At the DFT (PBE) level, Co2Ta5NbS12 (P321) shows a density of states within about 0.4 eV of the Fermi level of 0.469 states/eV per atom.

At the DFT (r2SCAN) level, a neutral Hf vacancy in hafnium niobium tin sulfide HfNbSnS₆ (P3m1) (36-atom cell) shows a density of states within about 0.4 eV of the Fermi level of 0.467 states/eV per atom.

According to AM05, N substituting for O (next to 1 Ru and 2 Ti) in TiRuO4 (P-421m) (12.5% N) has a density of states within about 0.4 eV of the Fermi level of 0.508 states/eV per atom.

At the r2SCAN+SOC level, intermetallic ThCoSn (P-62m) shows a density of states within about 0.4 eV of the Fermi level of 0.467 states/eV per atom.

According to DFT (PBEsol), the yttrium titanium aluminum nitride Y₂TiAlN₄ (P-42m) has a density of states within about 0.4 eV of the Fermi level of 0.314 states/eV per atom and an energy of mixing from Y3AlN4 and Ti3AlN4 in the P-43m structure of 34.20 meV/atom.

According to DFT (PBE), Ti (Im-3m) has a density of states within about 0.4 eV of the Fermi level of 2.295 states/eV per atom.

According to rev-vdW-DF2, the scandium silver germanide ScAgGe (P31m) has a density of states within about 0.4 eV of the Fermi level of 0.260 states/eV per atom.

At the DFT (PBEsol) level, a neutral Li interstitial in CuAl2-type CrSb₂ (I4/mcm) (24-atom cell) shows a density of states within about 0.4 eV of the Fermi level of 0.642 states/eV per atom, a spin polarisation near the Fermi level of 19.46 %, a net spin moment of the cell of 15.09 μB and a largest spin moment on one atom of 2.516 μB.

At the DFT (PBEsol) level, a Hf substitutional on Zr in Zr₂CN (R-3m) (1 in 14) shows a density of states within about 0.4 eV of the Fermi level of 0.248 states/eV per atom.

At the DFT (PBE) level, CuAl2-type Ta₂Ni shows a density of states within about 0.4 eV of the Fermi level of 0.907 states/eV per atom.

At the DFT (PBEsol) level, Au (Fm-3m) shows a density of states within about 0.4 eV of the Fermi level of 0.304 states/eV per atom, a Drude plasma energy (mean over directions) of 8.939 eV and a resistivity times mean free path, ρλ (mean over directions) of 8.348 10⁻¹⁶ Ω m². When Au (Fm-3m) is measured, the plasma energy is 9.02 eV (Drude fit to measurements, epsilon infinity taken as 1).

According to DFT (PBEsol), the niobium tungsten molybdenum selenide NbW₂MoSe₈ (Pmm2) has a density of states within about 0.4 eV of the Fermi level of 0.263 states/eV per atom.

According to optB88-vdW, ordered Hf₀.₂₅Ti₀.₇₅Si (Pm) has a density of states within about 0.4 eV of the Fermi level of 0.395 states/eV per atom.

At the vdW-DF-C09 level, a Ge substitutional on N (site 2 of 5) in Ga₆N₅P (P3m1) (1 in 15) shows a density of states within about 0.4 eV of the Fermi level of 0.095 states/eV per atom.

According to DFT (LDA), ordered Zr₀.₇₅Ti₀.₂₅GeSi (C222) has a density of states within about 0.4 eV of the Fermi level of 0.355 states/eV per atom.

At the LDA (VWN) level, TiWCN (P3m1) shows a density of states within about 0.4 eV of the Fermi level of 0.509 states/eV per atom and a largest spin moment on one atom of 0.000 μB.

At the DFT (LDA) level, Mg3Sc (Imm2) shows a density of states within about 0.4 eV of the Fermi level of 0.922 states/eV per atom.

At the DFT (PBEsol) level, a neutral Hf-on-In antisite in Hf2InC MAX phase (P63/mmc) (32-atom cell) shows a density of states within about 0.4 eV of the Fermi level of 0.405 states/eV per atom.

According to DFT (PBE), a neutral As vacancy in Ga2NAs (P3m1) (36-atom cell) has a density of states within about 0.4 eV of the Fermi level of 0.144 states/eV per atom.

According to DFT (PBE), a neutral Se-on-In antisite defect (next to 4 Se and 2 Te) in ordered InTe₀.₅Se₀.₅ (P4/mmm) (32-atom cell) has a density of states within about 0.4 eV of the Fermi level of 0.384 states/eV per atom.

At the r2SCAN+rVV10 level, an As substitutional on Se (next to 3 Ta) in tantalum molybdenum selenide TaMoSe₄ (P-6m2) (1 in 16) shows a density of states within about 0.4 eV of the Fermi level of 0.362 states/eV per atom.

According to DFT (PBEsol), O substituting for N in VWN2 (P-6m2) (25% O) has a density of states within about 0.4 eV of the Fermi level of 0.413 states/eV per atom.

At the revTPSS level, PdNiGeSi (Pmn2₁) shows a density of states within about 0.4 eV of the Fermi level of 0.294 states/eV per atom.

According to WC, a neutral Nb vacancy in intermetallic TiNbRu₄Al₂ (P4/mmm) (32-atom cell) has a density of states within about 0.4 eV of the Fermi level of 0.739 states/eV per atom.

At the PBE+D3(BJ) level, NbMoSe₂Te₂ (P-6m2) (remark: doubtful) shows a density of states within about 0.4 eV of the Fermi level of 0.468 states/eV per atom.

At the DFT (LDA) level, Ge3Si3C2 (P3m1) shows a density of states within about 0.4 eV of the Fermi level of 0.269 states/eV per atom.

According to DFT (LDA), a neutral Ta vacancy in TiTaNbN3 (Pmm2) (24-atom cell) has a density of states within about 0.4 eV of the Fermi level of 0.349 states/eV per atom.

According to DFT (PBEsol), a neutral Ti vacancy in titanium nitride TiN (I4/mmm) (under -1% of biaxial strain in the (001) plane, 32-atom cell) has a density of states within about 0.4 eV of the Fermi level of 0.402 states/eV per atom.

At the DFT (r2SCAN) level, intermetallic Mg₂Pr (I4₁/amd) shows a density of states within about 0.4 eV of the Fermi level of 1.670 states/eV per atom, a spin polarisation near the Fermi level of 55.53 % and a largest spin moment on one atom of 2.235 μB. Experiment gives Mg2Pr (Fd-3m) an ordered moment of 2 μB (for Pr, neutron powder diffraction).

According to DFT (r2SCAN), an Al substitutional on Si (next to 4 Si) in Si₃C (P-4m2) (16.7% Al) has a density of states within about 0.4 eV of the Fermi level of 0.236 states/eV per atom.

According to DFT (PBEsol), a neutral Zn-on-Zr antisite defect in intermetallic ZrZn₂Ga (P4/mmm) (32-atom cell) has a density of states within about 0.4 eV of the Fermi level of 0.373 states/eV per atom.

At the DFT (PBEsol) level, orthorhombic perovskite CaRuO₃ shows a density of states within about 0.4 eV of the Fermi level of 0.672 states/eV per atom, a spin polarisation near the Fermi level of -11.95 % and a largest spin moment on one atom of 0.632 μB.